{"compound": "Sr6YCr(BO3)6", "space_group": "R-3, no. 148", "method": "DFT-HSE06", "remark": "the magnetic order is undecided", "largest atom-resolved magnetic moment [μB]": 2.46, "magnetization [T]": 0.09, "energy advantage of parallel spin alignment over the best alternative arrangement [meV per magnetic atom]": 0.0}
{"compound": "PtGaO4", "space_group": "I41md, no. 109", "method": "DFT-r2SCAN", "largest atom-resolved magnetic moment [μB]": 0.30, "magnetization [T]": 0.19, "magnitude of the spin polarisation P at the Fermi energy [%]": 93, "energy advantage of parallel spin alignment over the best alternative arrangement [meV per magnetic atom]": 18}
{"compound": "Y15VSe16S16", "space_group": "P1, no. 1", "method": "DFT-r2SCAN", "remark": "the magnetic order is undecided", "largest atom-resolved magnetic moment [μB]": 1.76, "magnetization [T]": 0.02, "energy advantage of parallel spin alignment over the best alternative arrangement [meV per magnetic atom]": 0.0}
{"compound": "CeRhSb", "space_group": "Pnma, no. 62", "method": "r2SCAN+rVV10", "largest atom-resolved magnetic moment [μB]": 0.82, "magnetization [T]": 0.00, "magnitude of the spin polarisation P at the Fermi energy [%]": 0.00, "energy advantage of parallel spin alignment over the best alternative arrangement [meV per magnetic atom]": -10}
{"compound": "Mn3Ir", "space_group": "P63/mmc, no. 194", "method": "DFT-r2SCAN", "largest atom-resolved magnetic moment [μB]": 3.75, "magnetization [T]": 0.83, "magnitude of the spin polarisation P at the Fermi energy [%]": 33, "energy advantage of parallel spin alignment over the best alternative arrangement [meV per magnetic atom]": -333, "experimental value": "Mn3Ir (phase not stated): ordered moment 2.6 μB (for Mn)"}
{"compound": "Ni2InSbO6", "space_group": "R3, no. 146", "method": "DFT-r2SCAN", "largest atom-resolved magnetic moment [μB]": 1.62, "magnetization [T]": 0.00, "energy advantage of parallel spin alignment over the best alternative arrangement [meV per magnetic atom]": -34.6, "experimental value": "ordered moment 1.89 μB (trigonal corundum-related Ni3TeO6 type, for Ni, 1.7 K, neutron powder diffraction)"}
{"compound": "YFe10Si2", "space_group": "Immm, no. 71", "method": "DFT-r2SCAN", "largest atom-resolved magnetic moment [μB]": 2.85, "magnetization [T]": 1.68, "magnitude of the spin polarisation P at the Fermi energy [%]": 32, "energy advantage of parallel spin alignment over the best alternative arrangement [meV per magnetic atom]": 169, "experimental value": "YFe10Si2 (ThMn12 type, I4/mmm): saturation moment per atom 1.004 μB (293 K)"}
{"compound": "Y2Al3", "space_group": "Fdd2, no. 43", "method": "DFT-r2SCAN", "largest atom-resolved magnetic moment [μB]": 0.03, "magnetization [T]": 0.02, "magnitude of the spin polarisation P at the Fermi energy [%]": 13}